Within PBE, rutile-type SiO2 is found to have a calculated width of the largest electronic gap close to EF of 5.377 eV and a calculated HOMO-LUMO gap of 5.377 eV. As measured, it has an optical gap of 8.75 eV (single crystal, 290 K, optical absorption threshold). Within r²SCAN, a neutral Ni vacancy in ilmenite NiTiO3 in R-3 (40-atom cell) (remark: not the ground state) is found to have a total spin moment per cell of 12 Bohr magnetons and a largest on-site spin moment of 1.522 Bohr magnetons. Ce substituting for Ge (site 5 of 5) in SiGe5N8 in Pm (1 in 10) was studied in PBE0+D3(BJ), where its calculated width of the largest electronic gap close to EF equals 3.813 eV and its calculated HOMO-LUMO gap equals 3.813 eV. A two-dimensional crystal of GaTe was studied in PBE, where its E_vac − E_CBM equals 3.87 eV. A Va(Ba)⁰ center in WSrBa2O6 in #148 (pure-element reservoirs, 30-atom supercell) was studied in PBEsol, where its E_form equals 8.58 eV. Within PBEsol, the (11-20) surface of L11 PtCu in R-3m (6.8 Å film) is found to have a DOS near EF (about ±0.2 eV) of 0.650 states/eV per atom. The (100) surface plane of rutile-type RuO2 (8.9 Å thick) was studied in PBE, where its DOS near EF (about ±0.2 eV) equals 0.594 states/eV per atom. A N(O) center (site 3 of 3) in Sn3HfO8 in #12 (6.25% N-doped) was studied in PBE, where its length of lattice vector a equals 9.717 Å, its b-axis lattice constant equals 6.502 Å, its unit cell dimension c equals 4.857 Å, its ⟨d⟩ from the doped site to its 3 NNs equals 2.131 Å and its atomic volume change ΔΩ/Ω0 equals 0.941 %. Within AM05, the (100) surface plane of ScLa3 in #44 (3.6 Å thick) is found to have a work function φ of 1.75 eV. TaCu3Te3Se in #160 was studied in PBEsol, where its compression modulus equals 38 GPa. Within PBE, the (100) surface plane of Sn2Ag2Sr in #139 (4.6 Å thick) is found to have a work function φ of 3.79 eV. A Se(i)⁰ center in HgCd3S3Se in #156 (pure-element reservoirs, 32-atom supercell) was studied in PET-OMat-S (machine-learned potential), where its E_form equals 1.40 eV. Bi3SbSeTe5 in Pm was studied in PET-OMat-S+D3(BJ) (machine-learned potential), where its compression modulus equals 36 GPa. Within r²SCAN, Sn3Si7 in R3m is found to have a DOS near EF (about ±0.4 eV) of 0.051 states/eV per atom. Within PBEsol, K2SBr3I3 in #160 is found to have a mean atomic volume of 33.5 Å³ per atom. Within PBEsol, the (11-20) surface plane of AlGa3N4 in #156 (4.8 Å thick) is found to have an E_vac − E_CBM of 4.29 eV. The (100) surface plane of TiTaSi2 in #65 (3.6 Å thick) was studied in revPBE (remark: doubtful), where its DOS near EF (about ±0.2 eV) equals 1.155 states/eV per atom. orthorhombic InAgS2 was studied in r2SCAN+rVV10, where its calculated band gap equals 0.93 eV. Measurements on it find a band gap of 1.98 eV (300 K, polarized electroreflectance). A two-dimensional crystal of BiSbS3 in #8 (1L nanosheet) was studied in PET-OMat-S (machine-learned potential) (remark: doubtful: it includes the strain energy of another functional's geometry), where its E_form equals -0.25 eV per atom. Within PET-MAD-S 1.6 (machine-learned potential), HgZnS2 in P3m1 is found to have an elastic stiffness constant C44 of 17.05 GPa, a VRH Poisson's ratio of 0.355, a speed of sound (longitudinal, polycrystalline) of 3.846 km s⁻¹, a transverse acoustic velocity vT in polycrystalline form of 1.825 km s⁻¹ and an elastic-constant Debye temperature TD of 216.0 K. vacancy-ordered double perovskite SnCs2Br6 was studied in HSE06@PBE, where its calculated band gap equals 2.47 eV. A Si(C)⁰ center in Si4GeC3 in #215 (periodic cell with 32 atoms) was studied in RPBE (remark: doubtful), where its DOS near EF (about ±0.4 eV) equals 0.101 states/eV per atom. Within r²SCAN, a Pb(Al) center in AlInCdO4 in #160 (on 1 of 4 sublattice sites) (remark: doubtful) is found to have a total spin moment per cell of 0.125 Bohr magnetons and a largest on-site spin moment of 0.024 Bohr magnetons. Within LDA, AlGaNP in #160 (remark: doubtful: it includes the strain energy of another functional's geometry) is found to have an E_form of -0.48 eV per atom.